DFT results

crystal & symmetry & system & functional & remark & calculated direct band gap [eV] & experiment \\
\hline
TiO2 & Pbcn & same cell size and shape as SnO2 & GGA-PBE & - & 2.085 & unstrained TiO2 (anatase, I41/amd): smallest direct gap = 3.98 eV (experiment quoted from earlier work) \\
SrSnZr2O6 & P4/mmm & - & HSE06@PBE & - & 4.201 & - \\
ScIn2YN4 & P3m1 & (11-20) in-plane biaxial strain of -3% & HSE06 & - & 1.752 & - \\
ZrPtSe4 & P2/m & +3% uniaxial strain along [100] & PBE0 & - & 1.502 & - \\
Pb2MoO5 & C2/m & uniaxial [100] strain of +3% & HSE06@PBE & - & 4.192 & - \\
Ba2TiPbO6 & Amm2 & - & HSEsol & - & 2.385 & - \\
HgClI & P-4m2 & - & GW (G0W0 from PBE) & - & 1.483 & - \\
rhombohedral double perovskite Ba2BiTaO6 & - & - & r²SCAN & - & 2.939 & Ba2BiTaO6 (R-3): band gap = 3.2 eV (film, 40 nm, optical absorption) \\
SrGa2Se4 & Cccm & - & PBEsol+D3(BJ) & - & 1.878 & - \\
HfSiO4 & F-43m & +1% biaxial strain in the (001) plane & HSE06@PBE & - & 6.342 & - \\
fluorite ZrO2 & - & - & GW (G0W0 from PBE) & - & 5.057 & ZrO2 (monoclinic, P21/c): smallest direct gap = 5.3 eV (electron energy loss spectroscopy) \\
Sr2ZrTiO6 & P4mm & - & GW (G0W0 from PBE) & - & 4.155 & - \\
wurtzite InP & P63mc & - & GW (G0W0 from PBE) & - & 1.066 & InP (P63mc): band gap = 1.42 eV (nanostructure, 300 K, photoluminescence) \\
TlAg3Se2 & C2/m & (001) in-plane biaxial strain of -2.4% & WC & - & 0.430 & - \\
ordered Hf0.25Ti0.75O2 & Immm & - & GGA-PBEsol & - & 2.055 & - \\
TlAsF6 & R-3 & - & r2SCAN+rVV10 & - & 5.444 & - \\
Ta2O5 & Pmm2 & - & HSE06@PBE & - & 4.466 & Ta2O5 (Amm2): band gap = 4.0 eV (powder, diffuse reflectance) \\
CePbAl2O6 & R32 & -3.6% biaxial strain in the (0001) plane & HSE06 & doubtful: the step to a band edge, which was taken from another method's bands, may not hold here & 1.167 & - \\
rock-salt MgS & - & - & B3LYP & - & 5.425 & - \\
ordered Sn0.5Si0.5O2 & Cmmm & (001) in-plane biaxial strain of -0.75% & GGA-PBE & - & 1.903 & - \\
SnO2 & Pccn & - & GGA-PBEsol & - & 0.509 & SnO2 (P42/mnm): band gap = 3.62 eV (300 K) \\
K2Te & Fm-3m & - & GW (G0W0 from PBEsol) & - & 3.549 & - \\
LiBaBiTeO6 & F-43m & - & HSE03 & - & 2.564 & - \\
AlB5N6 & P-62m & - & PBE0 & - & 5.930 & - \\
Sr2MgWO6 & I4/m & - & mBJ & - & 4.072 & band gap = 3.6 eV (powder, diffuse reflectance) \\
Zn4SSeTe2 & P3m1 & - & r²SCAN & - & 0.827 & - \\
SnGa4Se7 & Pc & uniaxially strained by +1% along [001], zero transverse strain & GLLB-SC & - & 2.837 & unstrained SnGa4Se7 (monoclinic, Pc): band gap = 2.55 eV (single crystal) \\
ordered ZnSe0.5Te0.5 & P3m1 & (11-20) in-plane biaxial strain of -0.5% & GGA-PBEsol & - & 0.489 & unstrained ZnSe0.5Te0.5 (alloy, F-43m): band gap = 2.3 eV \\
CdZn5S4Se2 & P3m1 & uniaxial [1-100] strain of +1.6% & HSE06@PBE & - & 2.213 & - \\
ordered Sc0.5In0.5N & P3m1 & at p = 5 GPa & GGA-PBEsol & - & 1.563 & - \\
ordered Ga0.5Al0.5N & P3m1 & (0001) in-plane biaxial strain of +1% & GGA-PBEsol & - & 2.752 & - \\
YAl3O6 & R3 & - & HSE06@PBE & - & 7.115 & - \\